At the PBEsol level, indium gallium aluminum nitride (InGa2Al3N6) in Cm (-0.5% strain applied along the [001] axis) shows an electron band mass of 0.23 m0.
According to PBE, MoReSe4 in P-6m2 (remark: doubtful: it includes the strain energy of another functional's geometry) has an E_form of -0.3 eV/atom.
At the PBEsol level, intermetallic FeCo2Ni in Pmm2 shows a net magnetization of 1.6 μB per atom.
At the PBEsol level, GeZrO4 in Cmmm (+2% uniaxial strain along [010], other dimensions held) shows an energy difference ΔE with respect to the unstrained lattice of 5.893 meV atom⁻¹ and a σ_uniaxial (tensile > 0) of 8.762 GPa.
According to PBEsol, strontium ruthenium zirconium oxide (SrRu2ZrO6) in R32 (at the lattice parameters of SrFe2ZrO6) has an average nearest-neighbor distance ⟨d_NN⟩ of 1.990 Å and an average of the 6 shortest interatomic distances from the Ru site of 1.962 Å.
At the SevenNet-l3i5 (machine-learned potential) level, K2Na2OI2 in I4/mmm shows a cell volume per atom of 32 Å³ per atom.
According to MACE-MPA-0 (machine-learned potential), lanthanum cerium hydride (LaCeH6) in R-3m ((11-20)-plane biaxial strain: +3%) has an energy difference ΔE with respect to the unstrained lattice of 10.12 meV atom⁻¹ and a half-trace of the in-plane stress tensor (compression negative) of 4.971 GPa.
At the PET-OMat-S (machine-learned potential) level, ordered Ge0.5Si0.5P in Cm ((010)-plane biaxial strain: +4.5%) shows a cell volume per atom of 18 Å³ per atom.
At the PBEsol level, niobium tungsten oxide (NbWO5) in Amm2 shows a d_max from Nb to its first coordination shell of 1.995 Å.
According to BLYP, CuAl in Pm-3m has an electronic DOS in a window of about ±0.2 eV centered on the Fermi energy of 0.305 states/eV per atom and a mean magnitude of the group velocity on the Fermi surface of 9.073 10⁵ m/s.
According to PBEsol, indium gallium phosphide (InGa2P3) in P3m1 (+1.5% (0001) biaxial strain, out-of-plane dimension fixed) has a hole effective mass (harmonic mean over directions) of 0.172 m0, an energy difference ΔE with respect to the unstrained lattice of 5.244 meV atom⁻¹ and a half-trace of the in-plane stress tensor (compression negative) of 2.609 GPa.
According to PW91, hexagonal lanthanum(III) oxide has a cell volume per atom of 17 Å³ per atom. When La2O3 (Ia-3) is measured, the volume is 18.62 Å³/atom (diffraction).
According to PBE, zirconium tantalum silicide (ZrTaSi2) in R-3m has a cell volume per atom of 18 Å³ per atom.
According to PBE, yttrium scandium nitride (YSc2N3) in P-3m1 (remark: doubtful) has a shear modulus (VRH average) of 137.4 GPa, a Hill-averaged Young's modulus of 329.4 GPa, an elastic stiffness coefficient c11 of 365.6 GPa, an elastic stiffness coefficient c12 of 94.61 GPa, an elastic stiffness coefficient c13 of 84.58 GPa and an elastic stiffness coefficient c33 of 383.8 GPa.
At the PBE level, a two-dimensional crystal of InScSTe2 (remark: doubtful) shows an electron affinity (EA) of 4.6 eV.
According to r2SCAN, ordered InGa0.5Al0.5O3 in P-6m2 ((0001)-plane biaxial strain: -1.5%) has an electron band mass of 0.27 m0.
At the rVV10 level, ordered Ba0.5Sr0.5TiO3 in Cm (-1% strain applied along the [010] axis) shows a computed energy gap of 2.0 eV. In the lab, Ba0.5Sr0.5TiO3 (alloy, Pm-3m) shows an optical gap of 3.05 eV (film, spin-coated at 5500 rpm on Si(100), annealed 850 C, reflectance Tauc plot).
According to PBEsol, InAlO2 in P63/mmc has a cell volume per atom of 12 Å³ per atom.
According to LDA, chromium manganese sulfide (CrMnS2) in P4/mmm (remark: doubtful) has a cell volume per atom of 14 Å³ per atom.
At the EAM (force field) level, intermetallic Ni9Pt2Pd in P4/mmm shows a lowest zone-center optical phonon frequency (negative if imaginary) of 76.99 1/cm.
According to MACE-MPA-0 (machine-learned potential), lead silicide (Pb2Si) in Imm2 (-1.5% strain applied along the [100] axis) has an energy difference ΔE with respect to the unstrained lattice of 0.562 meV atom⁻¹ and a σ_uniaxial (tensile > 0) of -0.348 GPa.
At the PBEsol level, ordered CsCl0.5Br0.5 in P4/mmm ((001)-plane biaxial strain: -3%) shows a cell volume per atom of 34 Å³ per atom.
At the LAK level, TaAs in P63mc shows an electronic DOS in a window of about ±0.2 eV centered on the Fermi energy of 1.171 states/eV per atom and a mean magnitude of the group velocity on the Fermi surface of 3.734 10⁵ m/s.
At the revPBE+D3(BJ) level, AgBr (silver(I) bromide) in Fm-3m (at the lattice parameters of AgCl) shows a hole effective mass (harmonic mean over directions) of 0.452 m0. Experimentally, unstrained AgBr (Fm-3m) has a hole mass of 1.11 m_e (weighted average).
According to PBE, RhPtCuAl in F-43m has an electronic DOS in a window of about ±0.2 eV centered on the Fermi energy of 0.748 states/eV per atom and a mean magnitude of the group velocity on the Fermi surface of 3.746 10⁵ m/s.
At the LDA level, WMoCSi in Pmm2 ((100)-plane biaxial strain: -0.5%) shows a computed energy gap of 0.0 eV.
According to PBEsol, TaZrSe4 in P2/m has an electronic DOS in a window of about ±0.2 eV centered on the Fermi energy of 0.366 states/eV per atom.
At the PBE level, vanadium chromium iridium boride (VCrIr2B2) in P-62m shows an a of 8.894 Å and a c lattice constant of 2.854 Å.
According to WC, ordered Hf0.5Ti0.5Ge in Amm2 (strained +4.5% in shear between [001] and [100]) has an electronic DOS in a window of about ±0.2 eV centered on the Fermi energy of 0.502 states/eV per atom and a mean magnitude of the group velocity on the Fermi surface of 3.725 10⁵ m/s.
According to rev-vdW-DF2, ordered In0.5Ga0.5S0.125Se0.875 in Pm has an E_form of -0.5 eV/atom.
At the PBE+rVV10L level, tungsten ruthenium nitride (WRuN2) in P3m1 (at 10 GPa) shows an electronic DOS in a window of about ±0.2 eV centered on the Fermi energy of 0.579 states/eV per atom.
According to LDA, YB6 in Pm-3m has a lowest zone-center optical phonon frequency (negative if imaginary) of 109.5 1/cm.